DFT results

At the HSE06+D3 level, trigonal Ga₄Al₄Se₇S (P3m1, trigonal) (at a pressure of 3 GPa) shows a unit cell dimension a of 3.665 angstrom, a length of lattice vector c of 31.04 angstrom, a mass density of 4.468 g/cm^3, an average nearest-neighbor distance of 2.407 angstrom, a shortest Se nearest-neighbour distance of 2.408 angstrom and a longest Se–neighbour distance in the first coordination sphere of 2.427 angstrom.

At the DFT (PBEsol) level, hexagonal Nb₃Ir₃Ge₂Si (P-62m, hexagonal) shows a DOS near E_F (about ±0.2 eV) of 0.920 states/eV per atom.

At the MACE-MPA-0 (machine-learned potential) level, rhombohedral Co₃Ni (R-3m, rhombohedral) ((0001) plane strained biaxially by +3%, remaining dimensions unchanged) shows a strain energy of 26.89 meV per atom and a mean biaxial stress (tension positive) of 11.99 GPa.

At the optB88-vdW level, rhombohedral NiPbF₆ (R-3, rhombohedral) shows a volume per atom of 13.4 Å3/atom. Experimentally, NiPbF6 (R-3) has a volume of 13.71 Å³/atom (diffraction).

According to HISS+SOC, trigonal TaNbW₂Co₈ (P3m1, trigonal) (uniaxial [1-100] strain of -4.5%, laterally clamped) has a calculated bandgap of 0.00 eV.

According to LMBJ, BaNa2GeSSe3 (Cm) has a hole effective mass (harmonic mean over directions) of 1.318 m_0.

According to DFT (LDA), tetragonal TiAu₄ (I4/m, tetragonal) has a DOS near E_F (about ±0.2 eV) of 0.729 states/eV per atom.

According to r2SCAN+D3(BJ), TiSn2NbSe8 (P3m1) has a C33 of 36.48 GPa, a C44 of 10.59 GPa and a Poisson's ratio (Hill) of 0.236.

At the SevenNet-l3i5 (machine-learned potential) level, CaInSbSe (R3m) shows a volume per atom of 36.1 Å3/atom.

At the r2SCAN-L level, tetragonal Pt₂Ni₂GeSi (P4mm, tetragonal) shows a volume per atom of 13.4 Å3/atom.

At the DFT (r2SCAN) level, Ba4CoAu (C2/m) shows a formation energy from the elements of -0.01 eV per atom.

According to hybrid DFT (HSE06), orthorhombic SrCaAsN (Cmcm, orthorhombic) has a calculated bandgap of 0.00 eV.

At the DFT (r2SCAN) level, orthorhombic Pb₂Zn₃SeTe₄ (Immm, orthorhombic) shows a volume per atom of 27.3 Å3/atom.

At the DFT (r2SCAN) level, La4Al3 (R-3) shows a formation energy from the elements of -0.32 eV per atom.

At the DFT (r2SCAN) level, Ga2BN3 (Imm2) (at 5 GPa) shows a hole effective mass (harmonic mean over directions) of 0.493 m_0.

At the DFT (PBEsol) level, cubic NiAuAgIn (F-43m, cubic) shows a DOS near E_F (about ±0.2 eV) of 0.433 states/eV per atom and a mean magnitude of the group velocity on the Fermi surface of 8.419 10⁵ m/s.